DFT results

Formula	Symmetry	System	Method	Calculated electronic band gap [eV]	expt.
tetragonal lanthanum vanadate	-	-	DFT-r2SCAN	3.45	LaVO4 (P21/c): optical gap 3.4 eV (roughly, from a Tauc plot that assumes an indirect gap, at room temperature, by diffuse reflectance, on a polycrystal)
PtAc6Te5	C2/m	-	DFT-HSE06	0.00	-
Al2Mn3B2	Cmmm	-	DFT-r2SCAN	0.00	-
h-RuScSi	-	-	DFT-r2SCAN	0.00	RuScSi (Pnma): band gap 0 eV (a metal, no gap)
Mg3Al2Se6	R3	-	DFT-HSE06	3.16	-
wurtzite magnesium telluride	-	-	DFT-HSE06	3.38	band gap 3.49 eV (β, wurtzite, direct)
Ta2Zn3O8	C2/c	-	DFT-r2SCAN	4.26	band gap 4.5 eV (powder, UV-Vis diffuse reflectance)
Cd3Cu2P10	R3m	-	DFT-HSE06	1.49	-
MgZnSi2P4	I-4	-	DFT-HSE06	2.01	-
Ba2HCl2F	P4/nmm	-	DFT-r2SCAN	4.13	-
AlGeTe	R-3m	-	DFT-HSE06	1.31	-
W13Ta3	Pm-3m	-	DFT-r2SCAN	0.00	-
Cu3GdSr2O7	Pmmm	-	DFT-HSE06	0.00	-
ZnHgSi2P4	I-4	-	DFT-HSE06	2.21	-
MgZnS2	P-4m2	-	DFT-HSE06	3.85	-
CsCl-type IrSc	-	-	DFT-r2SCAN	0.00	-
SnBeAg2Te4	I-42m	-	DFT-HSE06	0.28	-
In3Zr3Hf2	P6_3/mcm	NSP calculation	DFT-r2SCAN	0.00	-
ScAsTe	Pnma	-	DFT-HSE06	0.52	-
Cs3OBr	Pm-3m	-	DFT-HSE06	1.46	-
AlSiS	R-3m	-	GW (G₀W₀@r2SCAN)	1.82	-
chalcopyrite magnesium silicon arsenide	I-42d	start: r²SCAN	GW (G₀W₀@r2SCAN)	2.09	optical gap 1.83 eV (at an unstated temperature)
Zr3Te2S4	P3m1	-	r2SCAN+rVV10	0.00	-
MoV3O6	R3	-	r2SCAN+U	0.82	-